Computed values

With DFT (PBEsol), we obtain for CsInCl4 (P42/nmc) (biaxially strained by -0.75% in the (001) plane) a computed E_g (direct) of 3.754 eV.

Calculations on β-lutetium disilicate (-1.2% [100] uniaxial strain) with revPBE+D3 yield a computed E_g (direct) of 5.039 eV. In experiments on unstrained Lu2Si2O7 (C2/m), the optical gap is 7.15 eV (10 K, exciton peak in synchrotron VUV luminescence excitation).